Calculated properties

Crystal & Space group & System & Functional & Remark & Result & measured \\
\hline
PdAuSb$_{2}$ & P$\bar{3}$m1 & - & vdW-DF2 & - & cell volume per atom 25.7 Å³ per atom & - \\
SiGe$_{2}$P$_{3}$ & P$\bar{1}$ & - & SCAN+rVV10 & - & cell volume per atom 21.4 Å³ per atom & - \\
lead niobate & C2/m & -1.5% biaxial strain in the (001) plane & r²SCAN+rVV10 & - & cell volume per atom 14.4 Å³ per atom & unstrained PbNb2O6 (R3m): volume 13.62 Å³/atom (diffraction) \\
KNaCdSnS$_{4}$ & I$\bar{4}$ & - & DFT (PBEsol) & without LO-TO splitting & highest-frequency Γ mode without LO–TO splitting 349 1/cm & - \\
WRuCu$_{2}$ & Amm2 & - & PET-OMat-S (machine-learned potential) & - & bulk modulus B$_{0}$ 218 GPa & - \\
C & Fd-3m & +2.4% uniaxial strain along [111] & r²SCAN+D4 & without LO-TO splitting & highest-frequency Γ mode without LO–TO splitting 1325 1/cm & unstrained C (diamond, Fd-3m): highest zone-centre phonon 1332 cm⁻¹ (single crystal, T2g, Raman) \\
Mg$_{3}$NiPd$_{2}$ & P4/mmm & - & PBEsol+DMFT & - & largest long-lived d-shell local moment in the paramagnetic state 0.072 μB; largest instantaneous d-shell moment m$_{inst}$ 0.843 μB; quasiparticle mass enhancement 1/Z 1.116 & - \\
LaYAuZn & P4mm & - & DFT (PBEsol) & without LO-TO splitting & highest-frequency Γ mode without LO–TO splitting 143 1/cm & - \\
CuZnVO4 & Cmcm & - & r²SCAN+D3(BJ) & - & ΔE$_{f}$ -1.84 eV/atom & - \\
FrKI$_{2}$ & R$\bar{3}$m & +3% biaxial strain in the (0001) plane & BEEF-vdW & - & computed band gap 3.49 eV & - \\
barium aluminum tantalate & Fm$\bar{3}$m & - & SevenNet-l3i5 (machine-learned potential) & - & Hill-averaged shear modulus G$_{H}$ 89.89 GPa; polycrystalline Young's modulus (Hill) 227.9 GPa; single-crystal elastic constant C11 239.3 GPa; single-crystal elastic constant C12 125.8 GPa; single-crystal elastic constant C44 122.4 GPa; Voigt-Reuss-Hill Poisson ratio ν$_{VRH}$ 0.268 & - \\
CdSnZn$_{2}$Te$_{4}$ & I$\bar{4}$ & +1.5% uniaxial strain along [001], other dimensions held & hybrid DFT (HSE06) & - & computed E$_{g}$ (direct) 1.861 eV; ΔE vs. the undeformed cell 1.064 meV/atom; axial stress under uniaxial loading (tensile positive) 0.658 GPa & - \\
calcite CaCO3 & R-3c & - & SevenNet-0+D3(BJ) (machine-learned potential) & - & cell volume per atom 12.4 Å³ per atom & volume 12.27 Å³/atom (diffraction) \\
K$_{2}$AuH & R$\bar{3}$m & - & DFT (PBEsol) & doubtful & harmonic mean of the directional hole effective masses 1.701 m₀ & - \\
Ba2LuWO6 & C2/m & - & hybrid DFT (HSE06) & without LO-TO splitting & highest-frequency Γ mode without LO–TO splitting 812 1/cm & - \\
r-boron monosulfide & R$\bar{3}$m & - & mBEEF & - & computed band gap 2.47 eV & band gap 3.1 eV (rhombohedral layered r-BS, powder, 300 K, UV-visible absorption spectroscopy) \\
CsAgSnCl$_{6}$ & P312 & - & DFT (PBEsol) & - & m$_{e}$* 1.09 m₀ & - \\
RbKP2F8 & C2 & on the lattice of RbKAs2F8 & DFT (PBEsol) & - & static ε$_{r}$ 11.4 & - \\
η-Ti$_{3}$N$_{2}$ & - & - & RPA@r²SCAN & - & ΔE$_{f}$ -1.51 eV/atom & - \\
KNa$_{3}$H$_{2}$O$_{2}$Cl$_{2}$ & Pm & - & MACE-MPA-0 (machine-learned potential) & - & cell volume per atom 17.5 Å³ per atom & - \\
SrPd$_{2}$Au & R$\bar{3}$m & - & PET-OMAD-S (machine-learned potential) & - & Hill-averaged shear modulus G$_{H}$ 25.67 GPa; polycrystalline Young's modulus (Hill) 67.20 GPa; single-crystal elastic constant C11 164.7 GPa; single-crystal elastic constant C12 64.24 GPa; single-crystal elastic constant C13 11.01 GPa; single-crystal elastic constant C33 80.47 GPa & - \\
H$_{5}$NCl$_{2}$ & Imm2 & at 4 GPa & HSE06+D3 & - & computed E$_{g}$ (direct) 7.419 eV & - \\
LiLu$_{2}$RuO$_{6}$ & P2$_{1}$/c & -0.8% uniaxial strain along [010] & hybrid DFT (HSE06) & - & computed band gap 2.22 eV & - \\
A15 Cr3Pt & Pm-3n & at 1.5 GPa & MS-B86bl & - & cell volume per atom 12.2 Å³ per atom & Cr3Pt (Pm-3n) at ambient pressure: volume 13.08 Å³/atom (diffraction) \\
ZnAl2GeN4 & Pm & - & DFT (PBEsol) & - & computed E$_{g}$ (direct) 1.512 eV & - \\
TaGa & Cmcm & - & r²SCAN+D3(BJ) & - & cell volume per atom 16.0 Å³ per atom & - \\
MnAl$_{2}$S$_{2}$Se$_{2}$ & P1 & - & SevenNet-l3i5 (machine-learned potential) & without LO-TO splitting & highest-frequency Γ mode without LO–TO splitting 409 1/cm & - \\
RbScTe2 & P63/mmc & -0.8% biaxial strain in the (0001) plane & DFT (PBEsol) & doubtful & average electronic part of the relative permittivity 8.522; directionally averaged long-wavelength refractive index 2.919 & - \\
WPtNi & P4/nmm & - & DFT-LDA & - & density of states within about 0.2 eV of the Fermi energy 1.202 states/eV per atom; spin polarization near the Fermi level -43.35 %; max. atomic spin moment m$_{s}$ 0.450 μB & - \\
Pt$_{2}$Al & I4/mmm & - & MS0 & - & computed band gap 0.00 eV & - \\
SnGe & P3m1 & at 4.5 GPa & DFT (r2SCAN) & - & ΔV/V -7.101 % & - \\
NbMo$_{2}$VSi$_{4}$ & Pmm2 & - & hybrid DFT (HSE06) & - & density of states within about 0.2 eV of the Fermi energy 0.398 states/eV per atom & - \\